DFT results

* zinc blende ZnS: PET-MAD-S 1.6 (machine-learned potential) (remark: without LO-TO splitting) highest zone-center phonon frequency 277 cm⁻¹ [expt.: highest zone-centre phonon 277 cm⁻¹ (Raman scattering at room temperature)]